DFT-PBEsol predicts that the (0001) surface plane of LaAu3 intermetallic in P63/mmc, #194 (4.7 Å thick film) has a calculated energy gap of 0.00 eV. PBE+D3(BJ) gives an ultrathin sheet of VPt2Se6 (vanadium platinum selenide) in C2/m, #12 (2L) (remark: doubtful: the cells may differ in a second way, such as a distortion that only some of them made, so their differences needn't come from the stated change) an energy of cleavage of 0.51 J m-2. DFT (r2SCAN) predicts that MgInPO5 in P21/c, #14 has a mean atomic volume of 12.7 Å³ per atom. HSEsol gives ordered W0.5Mo0.5S2 in Pmmn, #59 a calculated energy gap of 1.34 eV. In the lab, W0.5Mo0.5S2 (alloy, P63/mmc) shows a band gap of 1.4 eV (photoluminescence at ambient conditions). HSEsol gives wolframite-type ScTaO4 in P2/c, #13 a calculated energy gap of 5.68 eV. HSE06@PBE gives the (0001) surface of β-Ge3N4 in P63/m (7.8 Å film) an EA of 4.92 eV. DFT (LDA) predicts that the SnSi2Ge3(100) surface in I-4m2, #119 (d_slab = 6.1 Å, hydrogen termination) (remark: doubtful: it includes the strain energy of another functional's geometry) has an E_surf with the bulk solid and H2 molecules as reference states of 0.111 J m-2. PBE+D3(BJ) predicts that an ultrathin sheet of ordered In0.5Ga0.5Se in R3m, #160 (4L) (remark: doubtful) has an EA of 4.99 eV.